| formula | symmetry | case | functional | remark | result | observed |
|---|---|---|---|---|---|---|
| rutile germania | P4<sub>2</sub>/mnm | - | r2SCAN meta-GGA | - | lattice parameter a 4.411 Å; c-axis lattice parameter 2.870 Å; mass density 6.223 g/cm³; mean NN distance 1.877 Å | a = 4.395, c = 2.859 Å (diffraction), density = 6.2777 g/cm³ (rutile, 298 K, X-ray density) |
| wurtzite MgSe | P63mc | +2.25% uniaxial strain along [1-100] | r2SCAN meta-GGA | - | lattice parameter a 4.278 Å; c-axis lattice parameter 6.761 Å; mass density 3.252 g/cm³; mean NN distance 2.575 Å; shortest Mg–neighbor distance in the first coordination shell 2.575 Å; maximum distance from Mg to its first-shell neighbors 2.586 Å | unstrained MgSe (hexagonal, P63mc): a = 4.145, c = 6.723 Å; unstrained MgSe (rock salt, Fm-3m): density = 4.2 g/cm³ |
| Cd<sub>2</sub>Se<sub>3</sub>Zn | Cm | - | r2SCAN meta-GGA | - | lattice parameter a 7.299 Å; lattice parameter b 4.217 Å; c-axis lattice parameter 10.43 Å; mass density 5.455 g/cm³; mean NN distance 2.552 Å; average distance d<sub>avg</sub> from Cd to the 4 nearest atoms 2.631 Å | - |
| HgCd3S2Te2 | P3m1 | - | r2SCAN meta-GGA | - | lattice parameter a 4.397 Å; c-axis lattice parameter 14.43 Å; mass density 5.892 g/cm³; mean NN distance 2.629 Å | - |
| GaMnSi | I4/mmm | (001) in-plane biaxial strain of -1% | r2SCAN meta-GGA | - | lattice parameter a 2.911 Å; c-axis lattice parameter 18.44 Å; mass density 6.490 g/cm³; mean NN distance 2.386 Å; shortest Si–neighbor distance in the first coordination shell 2.317 Å; maximum distance from Si to its first-shell neighbors 2.911 Å | - |
| Cl<sub>3</sub>InLi<sub>2</sub> | P-4m2 | external pressure of 4 GPa | r2SCAN meta-GGA | - | lattice parameter a 3.652 Å; c-axis lattice parameter 9.198 Å; mass density 3.183 g/cm³; mean NN distance 2.430 Å; mean distance between the Cl site and its first-shell neighbors 2.281 Å | - |
| As<sub>4</sub>Ga<sub>3</sub>In<sub>3</sub>Sb<sub>2</sub> | P3m1 | - | r2SCAN meta-GGA | - | lattice parameter a 4.274 Å; c-axis lattice parameter 21.03 Å; mass density 5.474 g/cm³; mean NN distance 2.572 Å | - |
| HfK<sub>2</sub>Li<sub>2</sub>Se<sub>4</sub> | C2/m | - | HSE06 hybrid DFT | - | lattice parameter a 14.98 Å; lattice parameter b 4.032 Å; c-axis lattice parameter 7.738 Å; mass density 4.443 g/cm³; mean NN distance 2.689 Å; cell angle beta (conventional cell) 110.3 ° | - |
| merenskyite (palladium ditelluride) | - | +2% uniaxial strain parallel to [11-20] | r2SCAN meta-GGA | - | lattice parameter a 4.070 Å; c-axis lattice parameter 5.216 Å; mass density 7.925 g/cm³; mean NN distance 2.719 Å; shortest Te–neighbor distance in the first coordination shell 2.719 Å; maximum distance from Te to its first-shell neighbors 2.730 Å | unstrained PdTe2 (CdI2 type, P-3m1): a = 4.037, c = 5.132 Å (300 K, powder XRD refinement), density = 8.29 g/cm³ (polycrystal) |
| zinc sulphide (ZnS) | P6<sub>3</sub>mc | (0001) in-plane biaxial strain of +1% | r2SCAN meta-GGA | - | lattice parameter a 3.848 Å; c-axis lattice parameter 49.50 Å; mass density 4.078 g/cm³; mean NN distance 2.337 Å; shortest Zn–neighbor distance in the first coordination shell 2.336 Å; maximum distance from Zn to its first-shell neighbors 2.349 Å | unstrained ZnS (16-layer polytype, P63mc): a = 3.82, c = 50.08 Å (diffraction); unstrained ZnS (wurtzite, P63mc): density = 4.09 g/cm³ (natural mineral) |
| HfLu<sub>3</sub>Pd<sub>4</sub> | Cm | +1.6% uniaxial strain parallel to [001] | r2SCAN meta-GGA | - | lattice parameter a 7.040 Å; lattice parameter b 8.939 Å; c-axis lattice parameter 5.459 Å; mass density 11.60 g/cm³; mean NN distance 2.795 Å; shortest Lu–neighbor distance in the first coordination shell 2.794 Å | - |
| CaNiCu4 | P-6m2 | - | r2SCAN meta-GGA | - | lattice parameter a 4.998 Å; c-axis lattice parameter 3.977 Å; mass density 6.813 g/cm³; mean NN distance 2.526 Å | - |
| magnesium iodide (MgI<sub>2</sub>) | I-42d | - | DFT (PBEsol) | doubtful | lattice parameter a 6.389 Å | - |
| Y3N2 | R-3m | - | r²SCAN+D3(BJ) | - | lattice parameter a 3.473 Å; c-axis lattice parameter 26.25 Å; mass density 5.356 g/cm³; mean NN distance 2.390 Å | - |
| CdHOBr | P63mc | - | r2SCAN meta-GGA | - | lattice parameter a 3.767 Å; c-axis lattice parameter 10.70 Å; mass density 5.288 g/cm³; mean NN distance 1.763 Å; shortest Cd–neighbor distance in the first coordination shell 2.303 Å; maximum distance from Cd to its first-shell neighbors 2.303 Å | - |
| AgBiMg | C2/m | - | DFT (PBEsol) | - | lattice parameter a 8.644 Å; lattice parameter b 4.947 Å; c-axis lattice parameter 7.535 Å; mass density 7.940 g/cm³; mean NN distance 2.867 Å; cell angle beta (conventional cell) 117.7 ° | - |